DFT results

cubic PtCdPb in F-43m by DFT (PBE) => average volume per atom 24.3 Å3/atom
monoclinic Cu2CdSnO4 in C2/m, -1.5% biaxial strain in the (001) plane by MACE-MPA-0 (machine-learned potential) => average volume per atom 14.5 Å3/atom
monoclinic Na2H8AsPO10 in Pm, at 9 GPa by r2SCAN meta-GGA => average volume per atom 8.3 Å3/atom
CuAu-ordered GaP0.5As0.5 in P-4m2, +1.6% biaxial strain in the (001) plane by GFN1-xTB (tight binding) => average volume per atom 23.5 Å3/atom
tetragonal AuCu2 in I4/mmm by DFT (PBEsol) => average volume per atom 13.3 Å3/atom
rhombohedral Cs2CdSeSO6 in R3m by r2SCAN meta-GGA => average volume per atom 18.3 Å3/atom
cubic BaCu in Pm-3m by PBE+SOC => average volume per atom 30.8 Å3/atom
WGeSi in Cmcm by SCAN => average volume per atom 14.0 Å3/atom
ferroelectric lithium tantalate, +0.5% biaxial strain in the (0001) plane by PET-MAD-S 1.6 (machine-learned potential) => average volume per atom 10.5 Å3/atom [measured: unstrained LiTaO3 (R3c): volume 10.57 Å³/atom (293 K, diffraction)]
orthorhombic ordered Mg0.25Zn0.75O in Pmm2 by DFT (PBE) => average volume per atom 12.3 Å3/atom
hexagonal Y5Si3C in P63/mcm by DFT (PBE) => average volume per atom 22.1 Å3/atom
cubic TlAlO2 in Fd-3m by PET-MAD-S 1.6 (machine-learned potential) => average volume per atom 16.0 Å3/atom [measured: TlAlO2 (R-3m): volume 14.90 Å³/atom (diffraction)]
Ag2NiSn in Fm-3m, at 3 GPa by r2SCAN+rVV10 => average volume per atom 16.1 Å3/atom
orthorhombic Cu2SiP2 in Pmmm by MACE-MPA-0 (machine-learned potential) (remark: doubtful: it relaxed to a cell whose proportions differ from the given one's by over 8%) => average volume per atom 15.2 Å3/atom
monoclinic niobium pentoxide (Nb2O5) in P21/m, -2.4% uniaxial strain along [100] by PET-OMAD-S+D3(BJ) (machine-learned potential) => average volume per atom 11.8 Å3/atom [measured: unstrained Nb2O5 (C2/c): volume 11.91 Å³/atom (diffraction)]
hexagonal In2NBr in P-6m2 by DFT-LDA => average volume per atom 24.7 Å3/atom